{"compound": "HfNbWC2", "space_group": "R3m", "method": "r2SCAN meta-GGA", "density [g/cm³]": 12.26, "mean distance to the nearest neighbour [Å]": 2.188, "lattice constant a [Å]": 3.175, "lattice constant c [Å]": 22.31, "mean distance from the Nb site to its 6 nearest neighbours [Å]": 2.263}
{"compound": "Rb3GaH6", "space_group": "Fm-3m", "method": "r2SCAN meta-GGA", "energy of formation [eV/atom]": -0.16}
{"compound": "CaRuO4", "space_group": "I41/a", "method": "r2SCAN meta-GGA", "net moment [μB/atom]": 0.00}
{"compound": "Mn4Co3Ni", "space_group": "P4/mmm", "method": "r2SCAN meta-GGA", "density of states within about 0.2 eV of the Fermi level [states/eV per atom]": 0.625, "spin polarisation near the Fermi level [%]": 83.70, "largest spin moment on one atom [μB]": 3.471}
{"compound": "IrAgCu2", "space_group": "Pmm2", "method": "HSE06 hybrid DFT", "calculated band gap [eV]": 0.00}
{"compound": "NiAu2Zn", "space_group": "Fm-3m", "method": "HSE06 hybrid DFT", "lowest optical phonon at the zone centre (negative if imaginary) [cm⁻¹]": 97.63}
{"compound": "Pt3GeSi2", "space_group": "Cm", "method": "DFT (PBEsol)", "remark": "doubtful: it relaxed to a cell whose proportions differ from the given one's by over 8%", "density of states within about 0.2 eV of the Fermi level [states/eV per atom]": 0.377, "shear modulus (Hill average) [GPa]": 24.32, "Young's modulus (Hill average) [GPa]": 68.94, "Drude plasma energy (mean over directions) [eV]": 6.032, "Drude plasma energy (in the basal plane) [eV]": 6.529, "Drude plasma energy (along c) [eV]": 4.888}
{"compound": "Ca3Zn3BiAs2H3", "space_group": "R3", "system": "keeping the Ca3Zn3BiSb2H3 lattice", "method": "DFT (PBEsol)", "remark": "doubtful", "static permittivity": 29.6}
{"compound": "Hf2ZrPbO8", "space_group": "I-4", "method": "DFT (PBEsol)", "mean electron mass [m_e]": 0.69}
{"compound": "Ni3InSi2", "space_group": "P6/mmm", "method": "DFT (PBEsol)", "phonon-limited resistivity at 300 K [μΩ cm]": 15.8}
{"compound": "ordered Mg0.5Zn0.5O", "space_group": "P4/nmm", "system": "superlattice period 4 + 4", "method": "DSH", "calculated band gap [eV]": 4.68, "lab value": "Mg0.5Zn0.5O (alloy, P63mc): band gap = 4.5 eV (film)"}
{"compound": "BaAs", "space_group": "P-6m2", "system": "keeping the BaSb lattice", "method": "r2SCAN meta-GGA", "lowest optical phonon at the zone centre (negative if imaginary) [cm⁻¹]": 49.78}
{"compound": "L12 Fe3Ge", "system": "-1.6% biaxial strain parallel to (001)", "method": "DFT-LDA", "net moment [μB/atom]": 1.54, "lab value": "unstrained Fe3Ge (cubic, Pm-3m): saturation moment per atom = 1.65 μB"}
{"compound": "Ti2CuB2", "space_group": "Cmmm", "method": "HSE06 hybrid DFT", "energy of formation [eV/atom]": -0.72}
{"compound": "BaIrSnO6", "space_group": "P312", "method": "MACE-MPA-0 (machine-learned potential)", "remark": "not the ground state", "bulk modulus [GPa]": 76}
{"compound": "LiBa2CuSb2", "space_group": "P-6m2", "method": "PET-MAD-S 1.6+D3(BJ) (machine-learned potential)", "elastic constant C44 [GPa]": 30.62, "Poisson's ratio (Hill average)": 0.200, "longitudinal speed of sound in a polycrystal [km/s]": 3.796, "transverse speed of sound in a polycrystal [km/s]": 2.325, "elastic Debye temperature [K]": 247.0}
{"compound": "TiTeSe2S2", "space_group": "P-1", "system": "+3.6% biaxial strain parallel to (100)", "method": "HSE06+D3(BJ)", "calculated band gap [eV]": 0.59}
{"compound": "Mg2RuGa3", "space_group": "R-3m", "system": "-1% biaxial strain in the (0001) plane", "method": "DFT (PBEsol)", "volume [Å³/atom]": 16.0}
{"compound": "GeSn2", "space_group": "P3m1", "system": "[0001] axis strained by +4.5%, remaining dimensions unchanged", "method": "HSE06 hybrid DFT", "density of states within about 0.4 eV of the Fermi level [states/eV per atom]": 0.101, "energy relative to the unstrained cell [meV/atom]": 18.70, "uniaxial stress, positive in tension [GPa]": 4.156}
{"compound": "CuAuSn", "space_group": "P4/nmm", "method": "r2SCAN meta-GGA", "resistivity times mean free path, ρλ (along c) [10⁻¹⁶ Ω m²]": 10.36}
{"compound": "nitrogen", "space_group": "P42/mnm", "system": "at 3 gigapascals", "method": "CHGNet 0.3.0+D3(BJ) (machine-learned potential)", "lowest optical phonon at the zone centre (negative if imaginary) [cm⁻¹]": -184.2}
{"compound": "Ca6Mg3Ag2Au", "space_group": "Cmmm", "method": "PET-OMAD-S (machine-learned potential)", "volume [Å³/atom]": 26.7}
{"compound": "MoNb2S6", "space_group": "R-3", "method": "vdW-DF-cx", "volume [Å³/atom]": 18.2}
{"compound": "LiFeF6", "space_group": "R-3", "method": "DFT-LDA", "elastic constant C44 [GPa]": 33.09, "largest spin moment on one atom [μB]": 2.215, "Poisson's ratio (Hill average)": 0.251, "longitudinal speed of sound in a polycrystal [km/s]": 4.582, "transverse speed of sound in a polycrystal [km/s]": 2.643, "elastic Debye temperature [K]": 405.3}